Simulation summary

compound & space group & system & theory & remark & result & lab value \\
\hline
VTiC2 & R-3m, no. 166 & O as a dilute alloying solute & r²SCAN & - & solution energy of O on the C site -3.89 eV; heat of solution of oxygen on the carbon sublattice at the solubility limit 0.47 eV; ΔV per O-for-C substitution 1.2 Å3 & - \\
Pd2ThO4 & I41/a & - & r²SCAN & - & bulk modulus K 190 GPa & - \\
SnCu6O8 & Fm-3m, no. 225 & neutral O vacancy & r²SCAN & - & net magnetic moment of the vacancy supercell relative to the pristine supercell 0.00 Bohr magnetons & - \\
Cu2RhO5 & C2/c & - & r²SCAN & - & enthalpy of formation -0.66 eV per atom & - \\
Sr2Zn3As2O2 & I4/mmm & - & G₀W₀@r2SCAN & - & calculated G0W0 band gap 1.71 eV & - \\
(310) Zr4YN4 surface & I4/m, no. 87 & - & r²SCAN & on (310), next to Zr & dissociation barrier of adsorbed H2 (r2SCAN) 0.24 eV; r2SCAN activation energy for H2 dissociation from the gas phase 0.05 eV; r²SCAN transition state energy for dissociative chemisorption of H2 0.05 eV & - \\
zinc blende BeS & - & - & r2SCAN+rVV10 & - & average volume per atom 14.4 A^3/atom & - \\
NaSbTe2 & R-3m, no. 166 & - & r2SCAN+rVV10 & - & average volume per atom 31.1 A^3/atom & - \\
(101) RhHfGe surface & Pnma, no. 62 & - & r²SCAN & - & specific surface energy 1.94 J m-2 & - \\
tetragonal BiOCl & - & - & r²SCAN & - & bulk modulus K 46 GPa & BiOCl (P4/nmm): bulk modulus = 54 GPa (nanostructure, high-pressure X-ray diffraction) \\
Ba8La15ScO32 & R-3m & (11-20) surface & r²SCAN & - & specific surface energy 0.91 J m-2 & - \\
Bi3Te4 & R-3m & (0001) surface & r2SCAN+rVV10 & - & workfunction 4.43 eV & - \\